First-principles data

Compound  Symmetry  Case  Theory  Remark  Result  experimental value
trigonal ZrPd2O6  P-31m, no. 162  ε_[1-100] = -1%, uniaxial  PBEsol+DMFT  -  largest local d moment surviving at long times in the paramagnet 0.000 Bohr magnetons; maximum equal-time d-shell moment 1.099 Bohr magnetons  -
tetragonal La3LuCu4O4  I4mm, no. 107  -  GGA-PBEsol  -  formation enthalpy -1.77 eV per atom  -
tetragonal Ti2CuAl5  P4/mmm, no. 123  -  PBEsol+SOC  -  electronic density of states near the Fermi level (within about 0.2 eV) 0.952 states/eV per atom  -
cubic Li3SeO4F  P-43m, no. 215  -  TASK  -  computed band gap 6.21 eV  -
rhombohedral Ga4BAs5  R3m, no. 160  ε_[11-20] = +0.5%, uniaxial  MACE-MPA-0 (machine-learned potential)  without LO-TO splitting  highest Γ-point phonon frequency 427 cm^-1  -
monoclinic K2SnHfTeSe3  Pm, no. 6  -  mBEEF  -  volume 30.2 Å3/atom  -
AsTe2  C2/m  +4.5% shear strain between [001] and [010]  DFT-LDA  -  strain energy per atom 1.669 meV/atom; shear stress τ 0.546 GPa  -
CaF2-type nickel disilicide  -  -  GGA-PBEsol  -  volume 13.0 Å3/atom  volume 13.17 Å³/atom (diffraction)
orthorhombic ordered In0.25Ga0.25Al0.5Sb  Pmm2, no. 25  -  r²SCAN  without LO-TO splitting  highest Γ-point phonon frequency 319 cm^-1  -
RbSnInBr6  P312  -  GGA-PBEsol  -  CBM effective mass 0.86 m₀  -
tetragonal Sn2HfO4  P42/mbc, no. 135  -  CHGNet 0.3.0 (machine-learned potential)  -  volume 17.1 Å3/atom  -
rhombohedral tetraindium triselenide  R-3m, no. 166  -  PET-MAD-S 1.6 (machine-learned potential)  -  bulk modulus 43 GPa  -
tetragonal SnCd3Te4  I-42m, no. 121  -  LAK  -  volume 40.2 Å3/atom  -
monoclinic ordered Ge0.625Si0.375  Pm, no. 6  +3.6% (001) biaxial strain  GGA-PBEsol  without LO-TO splitting  highest Γ-point phonon frequency 378 cm^-1  -
orthorhombic Hf2AlN3  Immm, no. 71  at the lattice parameters of Hf2ZrN3  BEEF-vdW  -  electronic density of states near the Fermi level (within about 0.2 eV) 0.290 states/eV per atom  -
orthorhombic SrCu2O4  Pmna, no. 53  -  r²SCAN  -  CBM effective mass 1.25 m₀  -
triclinic phosphorus trichloride  P-1, no. 2  -  r²SCAN+rVV10  -  volume 27.0 Å3/atom  -
tetragonal GdAgO  P4/nmm, no. 129  -  PBEsol+SOC  -  electronic density of states near the Fermi level (within about 0.2 eV) 0.153 states/eV per atom; largest atomic spin magnetic moment 6.720 Bohr magnetons; magnitude of the largest atomic orbital magnetic moment 0.030 Bohr magnetons  -
orthorhombic NbGa  Cmmm, no. 65  -  GGA-PBEsol  -  electronic density of states near the Fermi level (within about 0.2 eV) 0.452 states/eV per atom; average Fermi velocity 5.353 10⁵ m/s; polycrystalline shear modulus in the Voigt-Reuss-Hill approximation 58.46 GPa; isotropic Young's modulus in the Voigt–Reuss–Hill (VRH) scheme 156.1 GPa; direction-averaged ω_p 5.642 eV; directionally averaged resistivity–mean free path product 10.39 10⁻¹⁶ Ω m²  -
Hf4AsGaN2  P-6m2  -  GGA-PBEsol  without LO-TO splitting  highest Γ-point phonon frequency 517 cm^-1  -
Ru2AlGa  P4/mmm  -  PET-OMat-S (machine-learned potential)  -  polycrystalline shear modulus in the Voigt-Reuss-Hill approximation 91.95 GPa; isotropic Young's modulus in the Voigt–Reuss–Hill (VRH) scheme 238.8 GPa; second-order elastic constant C11 333.5 GPa; second-order elastic constant C12 104.9 GPa; second-order elastic constant C13 153.1 GPa; second-order elastic constant C33 287.9 GPa  -
HfTeH2  R3m  -  HSE  -  computed smallest valence-to-conduction band gap at the same k-point 1.336 eV; m_h* (harmonic average over directions) 0.256 m₀  -
hexagonal TiCo5  P-62m, no. 189  -  EAM (force field)  -  lowest optical phonon frequency at Γ (imaginary shown as negative) 135.7 cm^-1  -
tetragonal Mg2Ti2Pd  I4/mmm, no. 139  -  HSE  -  formation enthalpy -0.07 eV per atom  -